We ran PET-OMAD-S (machine-learned potential) on ordered ZnTe₀.₇₅S₀.₂₅ (P4̄3m) (-2.4% (001) biaxial strain) and found that its mean atomic volume is 25 A^3/atom.

When HgPbSTe (R3m) is calculated with LDA, the incompressibility is 66 GPa.

We ran PBE+D3(BJ) on Al₃BAs₄ (P4̄3m) and found that its calculated band gap is 0.5 eV.

We ran PBE on Hf₆AlSiC₄ (P6̄m2) and found that its density ρ is 10.84 g/cc, its mean NN distance is 2.373 angstrom, its cell parameter a is 3.294 angstrom, its c-axis lattice parameter is 19.14 angstrom and its avg. 1NN shell distance (Hf site) is 2.296 angstrom.

When MgNi2O3 (P-3m1) is calculated with rigid-ion Morse (force field), the Hill shear modulus is 110.6 GPa, the Hill Young's modulus E_H is 276.6 GPa, the elastic tensor component C11 is 333.3 GPa, the elastic tensor component C12 is 111.1 GPa, the elastic tensor component C13 is 109.2 GPa and the elastic tensor component C33 is 334.9 GPa.

We ran PBEsol on CoNiSi2Ge2 (R-3m) and found that its mean atomic volume is 14 A^3/atom.

We ran PBE+D3(BJ) on 1T-HfS2 (P-3m1) (+1% uniaxial strain along [11-20]) and found that its calculated minimum direct band gap is 1.795 eV.

We ran r2SCAN on vanadium aluminum carbide MAX phase and found that its cell parameter a is 2.886 angstrom, its c-axis lattice parameter is 13.12 angstrom, its density ρ is 4.945 g/cc, its mean NN distance is 2.190 angstrom, its smallest first-neighbour distance of aluminum is 2.720 angstrom and its longest center-to-vertex distance in the Al coordination polyhedron is 2.886 angstrom. When it is measured, a = 2.91, c = 13.1 Å (MAX phase, single crystal) and the density is 4.81 g/cm³ (polycrystal).

When yttrium orthoaluminate (Imma) is calculated with PBEsol, the density ρ is 5.402 g/cc, the mean NN distance is 1.955 angstrom, the cell parameter a is 5.193 angstrom, the lattice constant b is 7.409 angstrom, the c-axis lattice parameter is 5.237 angstrom and the shortest Al–X distance (X any atom) is 1.881 angstrom. Experiment gives YAlO3 (orthorhombic, Pnma) a density of 5.35 g/cm³ (single crystal, undoped).

We ran MACE-MPA-0 (machine-learned potential) on orthorhombic Ti₃Sn (-1% (010) biaxial strain) and found that its strain energy is 1.325 meV/atom and its half-trace of the in-plane stress tensor (compression negative) is -1.261 GPa.

We ran PET-OMat-S (machine-learned potential) on TaZr2N3 (I4/mmm) and found that its mean atomic volume is 12 A^3/atom.

We ran PBEsol on ordered Si₀.₅Ge₀.₅ (Pmma) and found that its mean atomic volume is 21 A^3/atom.

When ordered NbAs₀.₅P₀.₅ (Imm2) (-0.75% (001) biaxial strain) is calculated with PBEsol, the cell parameter a is 3.329 angstrom, the lattice constant b is 3.377 angstrom, the c-axis lattice parameter is 11.53 angstrom, the density ρ is 7.470 g/cc, the mean NN distance is 2.534 angstrom and the smallest first-neighbour distance of phosphorus is 2.511 angstrom.

We ran PBEsol on RuCu₂Al₆ (Cmcm) and found that its density ρ is 4.465 g/cc, its mean NN distance is 2.497 angstrom, its cell parameter a is 5.765 angstrom, its lattice constant b is 17.47 angstrom and its c-axis lattice parameter is 5.762 angstrom.

When Al (Fm-3m) is calculated with PBE, the electronic density of states near the Fermi level (within about 0.2 eV) is 0.388 states/eV per atom, the average Fermi velocity is 14.99 10⁵ m/s, the Hill shear modulus is 32.37 GPa, the Hill Young's modulus E_H is 85.38 GPa, the elastic tensor component C11 is 115.2 GPa and the elastic tensor component C12 is 60.07 GPa. Experiment gives it a shear modulus of 26 GPa (bulk), a Young's modulus of 71 GPa (350 K), a C11 of 108 GPa (fcc, single crystal, 298 K) and a C12 of 62.2 GPa (cubic, single crystal).

We ran PBEsol on GeSi2O6 (C2) and found that its mean atomic volume is 13 A^3/atom.

We ran PBE on Ta₂WCN₂ (Pm) and found that its mean atomic volume is 11 A^3/atom.

We ran LDA on ordered Sn₀.₁₂₅Si₀.₈₇₅ (P4̄3m) (remark: doubtful: the gap is so narrow that the bands may be crossed or inverted) and found that its calculated band gap is 0.1 eV.

We ran PBEsol on YSc2Al3N6 (Cm) and found that its effective mass of electrons is 0.34 m₀.

We ran PBEsol+D3 on MgCdSn₂O₆ (R3) (remark: doubtful: it includes the strain energy of another functional's geometry) and found that its E_form is -1.9 eV atom⁻¹.

We ran revPBE on alpha-scandium (under 1.5 GPa pressure) and found that its electronic density of states near the Fermi level (within about 0.2 eV) is 2.013 states/eV per atom and its average Fermi velocity is 2.294 10⁵ m/s.

When InGaAlAs₃ (P3m1) is calculated with MACE-MPA-0 (machine-learned potential), the mean atomic volume is 26 A^3/atom.

We ran PBE on HfZrSi₂O₈ (C222) (under uniaxial strain of +1% in the [100] direction) (remark: without LO-TO splitting) and found that its highest phonon wavenumber at q = 0 (without LO–TO splitting) is 860 cm-1. Experimentally, unstrained HfZrSi2O8 (alloy, I41/amd) has a highest zone-centre phonon of 1014 cm⁻¹ (Raman spectroscopy).

We ran PBEsol on Mg₂CdZnS₄ (C2/m) (remark: doubtful) and found that its ε(0) is 29.